DFT results

[r²SCAN+D3(BJ)] Nb2WVS8 (Pmm2), neutral Nb vacancy (site 2 of 2), 24-atom cell (remark: doubtful: the cells may be in different spin or electronic states, so their differences needn't come from the stated change): DOS within ~0.4 eV of EF = 0.311 states/eV per atom, total spin moment per cell = 2.114 μB
[MS0] Zr2Ti2N3(001) surface (C2/m, no. 12), 15.3 Å thin film: work function = 3.51 eV
[DFT (PBEsol)] Ta3Nb2TiC6 (P1, no. 1), neutral C_{i}, 24-atom simulation cell (remark: doubtful: it relaxed to a cell whose proportions differ from the given one's by over 8%): DOS within ~0.4 eV of EF = 0.315 states/eV per atom
[r2SCAN meta-GGA] SrCu4Sn2(101) surface (I4/mcm, no. 140), 5.6 Å thin film: DOS within ~0.2 eV of EF = 0.506 states/eV per atom
[r2SCAN meta-GGA] Mg3Nb6O11 (P-3m1), Be substituting for Mg (4-fold site), 1 in 9: calculated largest gap near EF = 0.506 eV, calculated energy of the lowest unoccupied state relative to the highest occupied state = 0.506 eV
[r2SCAN meta-GGA] Y6Pd3In22Sn2 (P2, no. 3), middle impurity pair: DOS within ~0.4 eV of EF = 0.373 states/eV per atom, E(pair) − E(isolated defects) = 0.262 eV
[AM05] BaLaNi2As2 (P-3m1, no. 164): DOS within ~0.4 eV of EF = 0.685 states/eV per atom
[HSE06 hybrid DFT] SnS (Cmc2_1, no. 36), ultrathin sheet, 2-layer slab: calculated bandgap = 1.97 eV [observed: SnS (Pnma): optical gap 1.41 eV (film, 4 layers, 1.8 nm, optical absorbance)]